First-principles data

We ran r2SCAN on rhombohedral Cd4Ta3SbO14 [R-3m] and found that its calculated band gap is 2.58 eV.

We ran HSE06 on monoclinic CsNaLi6Si8O20 [Pm] and found that its calculated band gap is 6.00 eV.

We ran HSE06 on monoclinic Rb3W2O8 [C2/m] and found that its calculated band gap is 2.53 eV.

When LaZnSbO [P4/nmm] is calculated with HSE06, the calculated band gap is 0.61 eV.

We ran r2SCAN on kyanite-type Al2GeO5 and found that its calculated band gap is 4.86 eV.

We ran HSE06 on monoclinic MoTe3O12 [P21] and found that its calculated band gap is 3.16 eV.

We ran DD-RSH-CAM with spin-orbit coupling on Mg2Zn16P6Se9 [F222] and found that its calculated band gap is 1.75 eV.

When rhombohedral LuCuO2 [R-3m] is calculated with HSE06, the calculated band gap is 3.85 eV.

We ran r2SCAN on Ta5N6 [C2/m] and found that its calculated band gap is 0.00 eV.

We ran HSE06 on rhombohedral Mg8Hg7TcSe8S8 [R3m] and found that its calculated band gap is 0.87 eV.

When GeSiSe3 [C2/m] is calculated with r2SCAN+D4, the calculated band gap is 1.10 eV.

When cubic PmB6 [Pm-3m] is calculated with r2SCAN (remark: 4f levels left out), the calculated band gap is 0.00 eV.

Experiment gives MgSiO3 (enstatite, Pbca) a band gap of 8.8 eV (300 K, normal-incidence specular reflectance). When MgSiO3 [Pbcn] is calculated with HSE06, the calculated band gap is 6.63 eV.

We ran HSE06 on Hf3Zr3Mo4N6S8Br4F2 [R3] and found that its calculated band gap is 2.27 eV.

When orthorhombic Sr9Bi2Te6 [Cmcm] is calculated with HSE06, the calculated band gap is 1.44 eV.

When monoclinic LaMgAl3C2N2 [C2/m] is calculated with r2SCAN, the calculated band gap is 0.96 eV.

When MgBeTe2 [Pna21] is calculated with HSE06, the calculated band gap is 3.24 eV.

We ran HSE06 on tetragonal BaSr2Sn2O7 [P42/mnm] and found that its calculated band gap is 3.65 eV.

We ran r2SCAN on rhombohedral SrGeTe2 [R-3m] and found that its calculated band gap is 1.78 eV.

When orthorhombic CsBiMo2O8 [Pccm] is calculated with HSE06, the calculated band gap is 3.55 eV.

When monoclinic GdHg7Zn8PSe8S7 [Cm] is calculated with r2SCAN+rVV10, the calculated band gap is 0.86 eV.

We ran HSE06 on triclinic Ra(NO3)2 [P-1] and found that its calculated band gap is 5.11 eV.

Experimentally, Be2SiO4 (R-3) has a band gap of 8.5 eV (single crystal, 300 K, estimate from VUV reflection and luminescence excitation spectra). We ran HSE06 on phenakite (Be2SiO4) and found that its calculated band gap is 7.88 eV.

We ran HSE06 on monoclinic Ca16Si3Sb2Te7 [Pm] and found that its calculated band gap is 0.97 eV.

Experiment gives RuAs2 (Pnnm) a band gap of 0.69 eV (powder, temperature-dependent resistivity). When marcasite-type RuAs2 [Pnnm] is calculated with HSE06, the calculated band gap is 0.95 eV.

We ran r2SCAN on Hf5Ge2N4 [R-3m] and found that its calculated band gap is 0.00 eV.

We ran HSE06 on monoclinic Li60AuNb11O60 [P2/m] and found that its calculated band gap is 3.33 eV.

As measured, CdGa2Se4 (I-4) has a band gap of 2.43 eV. We ran HSE06 on rhombohedral CdGa2Se4 [R3] and found that its calculated band gap is 2.44 eV.

We ran evGW0 on orthorhombic ZrSn3O8 [Pmn21] and found that its calculated band gap is 3.80 eV.

We ran HSE06 on monoclinic SbAsO5 [C2] and found that its calculated band gap is 2.41 eV.

When monoclinic RbLa2Ti2TaO10 [P21/c] is calculated with HSE06, the calculated band gap is 4.08 eV.

When KInTe2 [I4/mcm] is calculated with DD-r2SCANH with spin-orbit coupling, the calculated band gap is 1.91 eV.